Simulation summary

| crystal | symmetry | system | lab value | functional | remark | result |
|---|---|---|---|---|---|---|
| AgAl | I4₁/amd | - | - | PET-OMAD-S (machine-learned potential) | - | VRH shear modulus G 20.44 GPa; Young's modulus E in the Hill approximation 57.37 GPa; elastic stiffness coefficient c11 142.4 GPa; elastic stiffness coefficient c12 89.24 GPa; elastic stiffness coefficient c13 62.39 GPa; elastic stiffness coefficient c33 177.3 GPa |
| hexagonal lanthanum oxide | - | at 2 GPa | La2O3 (Ia-3) at ambient pressure: volume 18.62 Å³/atom (diffraction) | PET-OMAD-S (machine-learned potential) | doubtful: it relaxed to a cell whose proportions differ from the given one's by over 8% | atomic volume 15.6 A^3/atom |
| InGaP2 | P3m1 | - | - | DFT-PBE | - | atomic volume 23.7 A^3/atom |
| layered LiRhO₂ | R3̄m | - | - | HSE06@PBE | - | computed energy band gap 3.27 eV |
| Lu3PbC | Pm-3m | on the lattice of Sc3PbC | - | DFT (LDA) | - | average DOS within approximately ±0.2 eV of the Fermi level 0.321 states/eV per atom |
| ZrTe | P-6m2 | +2.4% uniaxial strain along [0001], other dimensions held | - | PET-OMAD-S (machine-learned potential) | - | elastic strain energy 8.406 meV per atom; σ (uniaxial, tension positive) 4.689 GPa |
| rhombohedral sodium azide | - | - | - | DFT (LDA) | - | hole effective mass mh* harmonically averaged over directions 2.010 m_e; elastic stiffness coefficient c11 42.56 GPa; elastic stiffness coefficient c12 18.95 GPa; elastic stiffness coefficient c13 28.92 GPa; elastic stiffness coefficient c33 121.9 GPa |
| 2H-aluminum nitride | - | - | band gap 6.1 eV (wurtzite, single crystal, 1.7 K, optical reflectance plus estimated exciton binding energy) | GW (G₀W₀@PBE) | - | computed energy band gap 5.79 eV |